[r²SCAN+rVV10] (101)-oriented intermetallic InPb2Bi surface (#123): work function = 3.93 eV
[DFT-HSE06] ordered In1.5Al0.5S3 (#146): calculated least direct gap = 2.07 eV
[r²SCAN+D4] zirconium telluride (Zr3Te2) (#139): shear modulus = 34 GPa, Young's modulus = 82 GPa
[Meep, on r²SCAN with the gap of HSE06] AuGeP (R3m): wire-grid extinction ratio at 248 nm = 35.4 dB, wire-grid transmittance at 248 nm = 46 %
[r²SCANh] LaO5S2Ti2Y (#107): calculated least direct gap = 1.81 eV, calculated band gap with spin-orbit coupling = 1.74 eV, density = 4.58 g/cm³
[DFT-r2SCAN] Li2O5Si2 (#37): density = 2.46 g/cm³, cohesive energy = 5.80 eV/atom; vs experiment: density = 2.454 g/cm³ (orthorhombic)
[r²SCAN+rVV10] (231)-oriented C7H12 surface (#2): surface energy = 0.11 J/m2
[DFT-r2SCAN] strontium rhodium silicide (SrRh2Si2) (#139): energy of formation = -0.98 eV/atom
[r²SCAN+rVV10] orthorhombic SiAs2 (Pbam), no spin: volume = 23.2 Å³/atom; vs experiment: SiAs2 (Pa-3): volume = 18.21 Å³/atom (diffraction)
[r²SCAN+rVV10] Sb2Se3 (#12): volume = 27.8 Å³/atom; vs experiment: Sb2Se3 (Pnma): volume = 26.92 Å³/atom (diffraction)
[r²SCAN+rVV10] (C2H6)(CH4)(HCl)2(PClF2) (#1), (101) slab (remark: perhaps lowered by a distortion): surface energy = 0.07 J/m2
[DFT-r2SCAN] Hf3O8Si (#215): volume = 10.4 Å³/atom